| Crystal | Symmetry | Case | Theory | Remark | Energy of formation [eV per atom] | expt. |
|---|---|---|---|---|---|---|
| MnSe2 | Pa-3, cubic | - | MACE-MPA-0 (machine-learned potential) | - | -0.36 | - |
| SrSi2 | P4_132, cubic | - | MACE-MPA-0 (machine-learned potential) | - | -0.36 | SrSi2 (I41/amd): formation enthalpy = -120.9 kJ/mol (298 K, Knudsen effusion mass spectrometry and weight loss) |
| ordered In0.5Ga0.5AlO3 | R3, rhombohedral | ordered, space group R3, 62% unlike pairs | MS2 | doubtful: it includes the strain energy of another functional's geometry | -2.52 | - |
| VW2MoS8 | P3m1, trigonal | - | PBE+D3(BJ) | - | -0.99 | - |
| Al6N3AsP2 | P31m | - | PET-OMat-S (machine-learned potential) | - | -0.65 | - |
| PtCo3Ge2Si2 | Pm, monoclinic | - | LDA | doubtful: it includes the strain energy of another functional's geometry | -0.51 | - |
| HfSi | Cmmm | started as Cmmm | LDA | doubtful: it includes the strain energy of another functional's geometry | -0.51 | HfSi (Pnma): formation enthalpy = -142.26 kJ/mol |
| In3Cu5O4 | Cm, monoclinic | - | GGA-PBEsol | - | -0.43 | - |
| LuScInN3 | Imm2, orthorhombic | - | revTPSS | doubtful: it includes the strain energy of another functional's geometry | -1.24 | - |
| Y3CF5 | P-62m | - | PET-MAD-S 1.6 (machine-learned potential) | - | -3.17 | - |
| CaMgCl4 | P4/mmm, tetragonal | - | LDA | - | -2.20 | - |
| ordered GeTe0.5S0.5 | P4/mmm, tetragonal | - | PET-OMat-S (machine-learned potential) | - | -0.04 | - |
| CsEuGa4H4 | P2/m | - | r²SCAN | doubtful: it includes the strain energy of another functional's geometry | -0.31 | - |
| ordered CdS0.6Se0.4 | R3m, rhombohedral | - | LDA | - | -0.62 | - |
| IrPt3Al6 | P3m1, trigonal | - | GGA-PBE | doubtful: it includes the strain energy of another functional's geometry | -0.92 | - |
| xenotime YPO4 | - | - | r²SCAN | - | -3.36 | - |
| ZrTa3Si2 | Pmc2_1, orthorhombic | - | GGA-PBEsol | - | -0.64 | - |
| ordered W0.5Mo0.5SSe | P3m1, trigonal | - | TPSS | doubtful: it includes the strain energy of another functional's geometry | -0.71 | - |
| NbZrN2 | P-6m2, hexagonal | - | GGA-PBEsol | - | -1.82 | - |
| GaScO3 | R-3, rhombohedral | - | GGA-PBEsol | - | -2.74 | - |
| fluorite-type Al2Cu | Fm-3m | - | rev-vdW-DF2 | - | -0.21 | Al2Cu (I4/mcm): formation enthalpy = -9.75 kcal/mol (298 K) |
| AlH2F | P4/mmm, tetragonal | - | GGA-PBEsol | - | -1.13 | - |
| ordered Ba0.5Sr0.5HfO3 | Amm2, orthorhombic | - | GGA-PBEsol | - | -3.27 | - |
| ordered Ga1.5Al0.5NP | Cm, monoclinic | - | GGA-PBE | doubtful: it includes the strain energy of another functional's geometry | -0.39 | - |
| HfNbSe4 | P2/m, monoclinic | - | LDA | doubtful: it includes the strain energy of another functional's geometry | -1.07 | - |
| EuNiF4 | Cmc2_1, orthorhombic | - | PBE+U | - | -3.23 | - |
| Sn5S2Se8 | P-3m1 | - | LDA | doubtful: it includes the strain energy of another functional's geometry | -0.36 | - |
| WRuN2 | P3m1, trigonal | - | GGA-PBEsol | - | 0.06 | - |
| ordered Ge0.25Si0.75O2 | P312, trigonal | - | MACE-MPA-0+D3(BJ) (machine-learned potential) | - | -2.67 | - |
| Sr2ZrTiO6 | P4/mmm | - | rSCAN | doubtful: it includes the strain energy of another functional's geometry | -3.53 | - |
| rock salt HfN | Fm-3m, cubic | - | GGA-PBE | - | -1.75 | formation enthalpy = -374 kJ/mol, or -1.94 eV/atom (298 K) |
| ordered Si0.5Ge0.5 | Pm, monoclinic | - | GGA-PBE | - | 0.03 | - |